Calculated properties

compound & space group & case & measured & functional & remark & result \\
\hline
Fe3Si & Fm-3m & uniaxial strain ∥ [001]: -1.2% & unstrained Fe3Si (Fm-3m): volume 11.34 Å³/atom (diffraction) & PET-OMat-S (machine-learned potential) & - & mean atomic volume 10.8 Å³ per atom \\
ReO3-type F3Fe & Pm-3m & 90° spin spiral & - & DFT-r2SCAN & - & total magnetic moment per atom 0.00 μB/atom \\
C9H7P3 & P-1 & (001) in-plane biaxial strain of -1% & - & DD-RSH-CAM & - & computed band gap Eg 2.69 eV \\
ZnTi2Te4 & C2/m & - & - & vdW-DF-C09 & - & mean atomic volume 24.4 Å³ per atom \\
TiCo5 & F-43m & on the lattice of HfCo5 & - & DFT-r2SCAN & doubtful & computed band gap Eg 0.00 eV \\
As4Ga3In3P2 & P3m1 & (11-20) in-plane biaxial strain of +0.8% & - & DFT-HSE06 & - & computed minimum direct band gap 0.717 eV \\
Ir3B2 & Imma & -1.5% uniaxial strain along [001] & - & DFT (LDA) & - & computed band gap Eg 0.00 eV \\
S2Se2SnW & P-3m1 & - & - & rev-vdW-DF2 & - & density of states N(E) averaged over approximately EF ± 0.2 eV 0.274 states/eV per atom \\
CoNiAl2 & P4/mmm & - & - & r²SCAN+rVV10 & - & density of states N(E) averaged over approximately EF ± 0.2 eV 0.537 states/eV per atom; average band velocity magnitude at EF 3.671 10⁵ m/s \\
Al3Au2Zn & Pn-3m & - & - & WC & doubtful & density of states N(E) averaged over approximately EF ± 0.4 eV 0.353 states/eV per atom \\
MgCdSn4O6 & Pm & +2% biaxial strain in the (001) plane & - & r²SCAN+D3(BJ) & - & mean atomic volume 17.7 Å³ per atom \\
O4PtZr & I4_1md & - & - & MACE-MPA-0 (machine-learned potential) & - & mean atomic volume 12.3 Å³ per atom \\
Sn & R-3m & - & Sn (white tin, I41/amd): density 7.3 g/cm³ (293 K) & DFT-r2SCAN & - & length of lattice vector a 3.371 Å; c lattice constant 24.85 Å; calculated density 7.255 g/cc; average distance from each atom to its closest neighbor 3.351 Å \\
Bi2C15O15W3 & P-1 & at 1.5 GPa & Bi2C15O15W3 (P-1) at ambient pressure: volume 17.61 Å³/atom (diffraction) & r²SCAN+rVV10 & - & mean atomic volume 15.2 Å³ per atom \\
dolomite-type MgCdC2O6 & R-3 & -4.5% uniaxial strain along [11-20], other dimensions held & - & DFT-r2SCAN & - & conduction-band effective mass 0.93 m₀ \\
F & R-3m & at 4 GPa & - & r²SCAN+D4 & doubtful & hole conductivity effective mass (directional harmonic mean) 3.313 m₀ \\